{"formula": "tetragonal RuSi2", "sg": "No. 123", "lab value": "RuSi2 (phase not stated): formation enthalpy -16 kcal/mol (298 K)", "xc": "HSE06", "remark": "doubtful: it includes the strain energy of another functional's geometry", "formation energy from the elements [eV atom⁻¹]": -0.54}
{"formula": "CaRhO", "sg": "P42/mmc", "xc": "PBEsol", "formation energy from the elements [eV atom⁻¹]": -1.30}
{"formula": "CaPtSi", "sg": "P4/nmm", "xc": "SG4", "near-Fermi-level density of states (DOS, window half-width ≈ 0.4 eV) [states/eV per atom]": 0.656}
{"formula": "tetragonal HfPdRuCu", "sg": "No. 123", "case": "1 + 1 superlattice", "xc": "WC", "calculated energy band gap [eV]": 0.00}
{"formula": "Pb2Bi2S5", "case": "freestanding sheet, two layers, turned 180°, S over S", "xc": "sX-LDA", "remark": "doubtful: the run may have ended in a false, metastable or unconverged electronic or spin state", "VBM depth below vacuum [eV]": 6.59}
{"formula": "ThSi2-type USi2", "lab value": "a = 3.98 Å (X-ray diffraction), density 8.98 g/cm³ (body-centred tetragonal, theoretical density)", "xc": "PBEsol", "unit-cell parameter a [Å]": 3.849, "c-axis length [Å]": 13.98, "mass density [g/cm^3]": 9.435, "average nearest-neighbour interatomic distance [Å]": 2.500, "mean interatomic distance between uranium and its 12 nearest neighbouring atoms [Å]": 2.981}
{"formula": "cubic MnVFeSi", "sg": "No. 216", "case": "1 + 1 superlattice", "xc": "SevenNet-0 (machine-learned potential)", "remark": "not the ground state", "Voigt–Reuss–Hill shear modulus [GPa]": 23.23, "aggregate Young's modulus Y (VRH) [GPa]": 66.54, "elastic tensor component C11 [GPa]": 168.4, "elastic tensor component C12 [GPa]": 160.3, "elastic tensor component C44 [GPa]": 59.48, "highest zone-center phonon frequency of the computed cell [cm⁻¹]": 305.9}
{"formula": "VZnAlGa", "sg": "I-4m2", "case": "3 + 3 superlattice", "xc": "PET-OMAD-S (machine-learned potential)", "formation energy from the elements [eV atom⁻¹]": -0.17}